DFT results

Ce3 N6 Pu2 Th1 in C2/m, No. 12 / DFT (r2SCAN) / volume: 16.2 Å³ per atom
SrNiF6 in R-3 / r2SCAN+U / volume: 13.4 Å³ per atom; vs expt.: SrNiF6 (R-3m): volume = 12.02 Å³/atom (diffraction)
Ga1 Ge3 Rh4 in R3, No. 146 / DFT (r2SCAN) / volume: 14.3 Å³ per atom
Cl8 Pb3 Sn1 in C2, No. 5 / r2SCAN+rVV10 / volume: 28.0 Å³ per atom
At7 Nb3 Te1 in P3m1, No. 156 / r2SCAN+rVV10 / volume: 34.4 Å³ per atom
Ba2 O11 Sc1 V3 in P2$_1$/c, No. 14 / DFT (r2SCAN) / volume: 15.0 Å³ per atom
Al1 B2 Ir5 Zn2 in P4/mbm, No. 127 / DFT (r2SCAN) / volume: 12.6 Å³ per atom
Ac1 Ba1 Br6 Cs1 in P-31c, No. 163 / r2SCAN+rVV10 / volume: 46.1 Å³ per atom